First-principles data

Calculations on CsCl-type CuGd (at 4 GPa) with CHGNet 0.3.0 (machine-learned potential) yield an average volume per atom of 20.4 A^3/atom. In experiments on CuGd (Pm-3m) at ambient pressure, the volume is 21.47 Å³/atom (diffraction).

Calculations on zinc-blende ZnSe (F-43m) with LDA (VWN) yield an electron band mass of 0.08 m₀. Experiment gives ZnSe (F-43m) an electron mass of 0.14 m_e (298 K).